DFT results

trigonal MnGeTeO$_{6}$ (space group No. 163) by HSE06+D3 → computed energy band gap 3.5 eV
Bi3MnFe3ThO12 (space group R3) by DFT (r2SCAN) → computed energy band gap 0.5 eV
Cu3AuTe2 (space group I4132) by hybrid DFT (HSE06) → computed energy band gap 0.1 eV
bismutocolumbite (bismuth niobate) by DD-r2SCANH with spin-orbit coupling → computed energy band gap 4.6 eV; vs experiment: band gap 3.08 eV (powder, diffuse reflectance)